Calculated properties

PET-OMAD-S (machine-learned potential) run on Lu₆WO₁₂ (R3̄) finished: atomic volume = 12.9 Å^3/atom
hybrid DFT (HSE06) run on Ag₂HgSnSe₄ (I4̄2m) finished: calculated band gap = 0.43 eV
PET-MAD-S 1.6 (machine-learned potential) run on GaAl₆As₅P₂ (R3m) finished: enthalpy of formation = -0.62 eV per atom
RS-DDH run on RbIO3 (R3c) finished: calculated band gap = 5.01 eV [observed: RbIO3 (R3m): optical gap = 4.0 eV (at an unstated temperature)]
r2SCAN+D3(BJ) run on ZrMoS₄ (Cm) finished: atomic volume = 19.7 Å^3/atom
PBEsol+DMFT run on CsVBr₆ (C2/m) finished: long-time d-shell moment in the paramagnet (maximum over sites) = 0.148 Bohr magnetons, largest unscreened (instantaneous) d-shell local moment = 1.663 Bohr magnetons
BLYP run on KIBr (C2/m) (remark: doubtful) finished: direction-averaged hole mass mh (harmonic mean) = 2.462 m_e, highest zone-center phonon frequency of the computed cell = 163.2 cm⁻¹, mixing enthalpy with respect to C2/m KBr₂ and C2/m KI₂ = -36.87 meV/atom
optB88-vdW run on LaRu₂Ge₂ (I4/mmm) finished: average DOS within approximately ±0.2 eV of the Fermi level = 0.461 states/eV per atom